{"compound": "PtCu14Au", "space_group": "Amm2", "method": "r2SCAN", "mean atomic volume [Å3/atom]": 12.2}
{"compound": "BiCdSe2I", "space_group": "C2/m", "method": "r2SCAN+rVV10", "mean atomic volume [Å3/atom]": 29.1, "measured": "volume 29.18 Å³/atom (293 K, diffraction)"}